Simulation summary

[r2SCAN+rVV10] BaYAgTe3 (#63): modulus of elasticity in shear = 21 GPa, Young modulus = 53 GPa
[r2SCAN] Ge2Te3 (#162): bulk modulus B = 23 GPa
[a fit to the RPA's screening (on r2SCAN's bands)] LiNbO2 (P63/mmc): range-separation parameter μ = 1.43 Å⁻¹
[r2SCAN] thenardite (Na2SO4): mean atomic volume = 12.4 Å³/atom; vs experiment: volume = 12.67 Å³/atom (diffraction)
[Boltzmann equation in the hybrid HSE06] monoclinic CuF2 (#14) (remark: without scattering by spins): lattice thermal conductivity anisotropy ratio κ_max/κ_min at room temperature (BTE, HSE06) = 3.88, lowest directional lattice thermal conductivity at room temperature from the Boltzmann transport equation with HSE06 = 2.69 W m⁻¹ K⁻¹, HSE06-BTE ⟨κ_l⟩ at room temperature = 6.37 W m⁻¹ K⁻¹
[an optimally tuned hybrid (PBE-based)] Zr3SnO8 (#215): tuned fraction of short-range exact exchange = 23.1 %, spatial spread of the Wannier orbital on which the hybrid functional is tuned = 1.61 Å²
[r2SCAN with the gap of HSE06, with independent particles] Er3Fe5O12 garnet: k_film(193 nm) = 0.76, 193 nm refractive index (RI) of the film = 2.11
[r2SCAN+rVV10] YCu2ScTe4 (P3m1): bulk modulus B = 60 GPa
[PET-MAD, by classical dynamics at 300 K] MgSi23 (#223), temperature: 1200: α_L(300 K) from MD with a universal MLIP = 7.0 ppm/K
[r2SCAN] MnFe2B4 (Immm): mean atomic volume = 7.9 Å³/atom
[r2SCAN+rVV10] MgCd4S5(1 3 2) surface (#82): surface energy = 0.62 J/m^2
[r2SCAN] GeSi7 (#166): ρ = 2.73 g/cm³, energy above the convex hull of competing phases = 4 meV per atom